r²SCAN predicts that the (100) surface of VMo4 [C2/m] (18.9 Å film) has a D(E) averaged from about 0.2 eV below to about 0.2 eV above EF of 0.637 states/eV per atom.
GGA-PBEsol predicts that the (11-20) surface of CoNiCu4 [P3m1] (5.0 Å film) has an average nearest-neighbor distance of 2.394 Å, a separation of the film's two opposite outermost atomic planes of 3.638 Å and a minimum nearest-neighbour distance of 2.305 Å.
PET-OMat-S (machine-learned potential) gives the point defect As(Ge) (site 1 of 4) in Ni₂YLaGe₄ [C2] (1-in-16 replacement) a substitution energy of -0.17 eV.
BEEF-vdW gives a (0001) slab of Sn₃Cu₂ [R3̄c] (7.9-Å-thick slab) an electron work function of 4.19 eV.
r²SCAN gives the point defect F(O) in copper monoxide [P4₂/mmc] (12.5% F substitution) a lattice constant a of 2.910 Å, a c lattice constant of 5.185 Å, a mean distance between the dopant and its 4 nearest neighbours of 2.015 Å and a volumetric strain based on volume per atom of 2.280 %.
r²SCAN+rVV10 gives a (101̄1) slab of Mo₄Ti [R3̄m] (11.0-Å-thick slab) a surface energy σ of 3.75 J/m^2.
r²SCAN+rVV10 predicts that the point defect Cr(Mn) in MnW₂Ti [F4̄3m] (1-in-8 replacement) has a substitution energy of 0.21 eV.
HSE predicts that FeMgRb₂H₆ [P3̄m1] has a heat of formation of -0.25 eV/atom.
TASK gives CuLiRbAs [P2₁/m] a harmonic mean of the directional hole effective masses of 0.345 mₑ.
HSE predicts that the point defect W(Mo) in Fe₃MoHf₂ [R3̄m] (1-in-4 replacement) (remark: not the ground state) has a D(E) averaged from about 0.4 eV below to about 0.4 eV above EF of 0.420 states/eV per atom, a spin polarization P close to the Fermi level of 13.60 %, a M_tot per cell of 22.48 μ_B and a maximum site-projected spin moment of 2.749 μ_B.
HSE gives Al₆Cu₃Sr₂ [P6̄2m] (remark: doubtful) a D(E) averaged from about 0.4 eV below to about 0.4 eV above EF of 0.322 states/eV per atom.
HSE predicts that the point defect Ti(V) (next to 3 Ge and 7 Si) in ordered VMoGe₁.₅Si₂.₅ [Amm2] (1-in-6 replacement) has a D(E) averaged from about 0.4 eV below to about 0.4 eV above EF of 0.272 states/eV per atom.
revPBE0 gives the point defect Ba(K) in ordered K₀.₅Na₀.₅RuO₃ [C2/c] (1-in-4 replacement) (remark: not the ground state) a calculated largest energy gap near the Fermi level of 1.900 eV, a calculated electronic gap between occupied and empty levels of 1.900 eV, a M_tot per cell of 7 μ_B and a maximum site-projected spin moment of 0.507 μ_B.
OFR2 gives Se substituting for P (9-fold site) in CaRu6P4 [P-6m2] (1 in 12) (remark: doubtful: it includes the strain energy of another functional's geometry) a substitution energy of 2.02 eV.
r²SCAN gives the neutral point defect V(In) in InIr₇ [Fm3̄m] (calculated in a cell of 32 atoms) a mean outward relaxation of the nearest neighbours around the defect of -0.088 Å and a maximum host-atom displacement of 0.088 Å.
PET-MAD-S 1.6 (machine-learned potential) gives Au₂La₃Si₄ [C2/m] (remark: without LO-TO splitting) a highest Γ-point phonon frequency of 361 cm^-1.
HISS gives a (001) slab of dilithium peroxide [Pnma] (9.2-Å-thick slab) (remark: doubtful: it includes the strain energy of another functional's geometry) a surface energy σ of 0.95 J/m^2.
mBJ predicts that the neutral point defect Oᵢ in rutile-type zirconium(IV) oxide (calculated in a cell of 24 atoms) has a calculated largest energy gap near the Fermi level of 4.539 eV and a calculated electronic gap between occupied and empty levels of 4.539 eV. When undoped ZrO2 (P21/c) is measured, the band gap is 5.5 eV.
GGA-PBEsol gives Ag₃PtMg₂O₆ [C2/m] a D(E) averaged from about 0.4 eV below to about 0.4 eV above EF of 0.467 states/eV per atom, a G_Hill of 39.38 GPa, an isotropic Young's modulus in the Voigt–Reuss–Hill (VRH) scheme of 107.0 GPa, a ν (Hill average) of 0.359, a longitudinal acoustic velocity (polycrystalline average) of 4.913 km/s and a transverse elastic wave velocity in the polycrystal of 2.305 km/s.
HSE predicts that the (010) surface of HfSnO4 [P2/c] (11.5 Å film) has an ionisation energy of 8.12 eV.
GGA-PBEsol gives In₂Pd [Fddd] a frequency of the lowest Γ-point optical mode (negative values denote imaginary frequencies) of 43.30 cm^-1.
rev-vdW-DF2 predicts that a neutral Au-on-Ge antisite (site 2 of 3) in Ca2Ir3AuGe4 [P-4m2] (30-atom cell) (remark: doubtful: the average over energy may be far from the value at the Fermi level itself, and can even change the other way) has a D(E) averaged from about 0.4 eV below to about 0.4 eV above EF of 0.571 states/eV per atom.
r²SCAN+rVV10 gives AlCr₂VB₄ [Pmmm] a D(E) averaged from about 0.4 eV below to about 0.4 eV above EF of 0.365 states/eV per atom.
GGA-PBEsol gives Zr₄GeC₂S [P6̄m2] a D(E) averaged from about 0.2 eV below to about 0.2 eV above EF of 0.340 states/eV per atom, a G_Hill of 109.5 GPa, an isotropic Young's modulus in the Voigt–Reuss–Hill (VRH) scheme of 269.5 GPa, an elastic constant C11 of 291.1 GPa, an elastic constant C12 of 93.26 GPa and an elastic constant C13 of 107.4 GPa.
HSE predicts that a (100) slab of MnKTe₂ [I4̄m2] (4.3-Å-thick slab) (remark: doubtful: it includes the strain energy of another functional's geometry) has a surface energy σ of 0.30 J/m^2.
DFT-LDA gives a (101̄0) slab of Sn₂CuCo [P3̄m1] (3.4-Å-thick slab) an electron work function of 4.49 eV.
r²SCAN predicts that the (001) surface of Ti4Mo3 [C2/m] (10.4 Å film) has an electron work function of 3.81 eV.
MACE-MPA-0 (machine-learned potential) predicts that ErV2Ga4 [I4/mmm] has a heat of formation of -0.41 eV/atom.
PBEsol+D3(BJ) predicts that a (110) slab of AgK₄Cl₅ [I4] (13.5-Å-thick slab) has a CBM depth below vacuum of 1.42 eV.
rev-vdW-DF2 predicts that the neutral point defect V(Pd) in Cu₄Pd [C2/m] (calculated in a cell of 30 atoms) has a D(E) averaged from about 0.4 eV below to about 0.4 eV above EF of 0.313 states/eV per atom.
DFT-LDA gives the point defect Se(O) in O1-nickel(IV) oxide [P3̄m1] (1-in-18 replacement) (remark: doubtful: it includes the strain energy of another functional's geometry) a substitution energy of 1.43 eV.
HISS+SOC gives a (100) slab of BiHfMg [P4/nmm] (8.7-Å-thick slab) an electron work function of 3.92 eV.